CsCu3ZnTe3 (space group R3m) / r²SCAN+rVV10 / V/N 30.1 Å³/atom
SrCu2As2 (space group I4/mmm) / DFT (PBEsol) / V/N 18.4 Å³/atom
Pt3Tl2Pb (space group P6/mmm) / DFT (PBE) / V/N 23.0 Å³/atom
Li2GeN2 (space group I-42d) / r²SCAN+rVV10 / V/N 9.9 Å³/atom
HgPtS2 (space group I41/a) / r²SCAN+rVV10 / V/N 20.1 Å³/atom
Rh2TlP2 (space group I4/mmm) / DFT (r2SCAN) / V/N 20.0 Å³/atom
Li4TiGe3B4O16 (space group P2) / DFT (r2SCAN) / V/N 10.2 Å³/atom
SrHg3Ge (space group P4/mmm) / DFT (r2SCAN) / V/N 25.8 Å³/atom
LiTiIr2 (space group P4/mmm) / DFT (r2SCAN) / V/N 13.4 Å³/atom
TaNbSn (space group Pnma) / DFT (r2SCAN) / V/N 19.0 Å³/atom
ordered Sn0.75Si0.25O2 (space group Cmmm) / hybrid DFT (HSE06) / V/N 10.8 Å³/atom
Ba4Pd3Si5 (space group Pmm2) / DFT (r2SCAN) / V/N 25.6 Å³/atom
HeBiCl3 (space group R3c) / r²SCAN+rVV10 / V/N 25.4 Å³/atom
NaBiO3 (space group Fd-3m) / DFT (r2SCAN) / V/N 15.5 Å³/atom; vs experiment: NaBiO3 (R-3): volume = 14.30 Å³/atom (diffraction)
TiRh (space group P4/mmm) / DFT (PBE) / V/N 15.0 Å³/atom; vs experiment: volume = 14.60 Å³/atom (diffraction)
Y3ScS2Cl4 (space group P3m1) / r²SCAN+rVV10 / V/N 23.1 Å³/atom